DFT results

Q: What does r²SCAN give for Pd2Si [P-62m]?
A: The volume is 14.1 Å³ per atom.
Experimentally, it has a volume of 13.94 Å³/atom (diffraction).

Task: estimate the r²SCAN result for ordered Hg$_{0.5}$Cd$_{0.25}$Zn$_{0.25}$S [Pmm2, no. 25].
Answer: volume 24.1 Å³ per atom